Calculated properties

r2SCAN predicts that tetragonal TlInTe2 in I4/mcm has a bulk modulus of 23 GPa. In experiments on it, the bulk modulus is 19.4 GPa (tetragonal TlSe-type (B37), powder, high-pressure synchrotron XRD).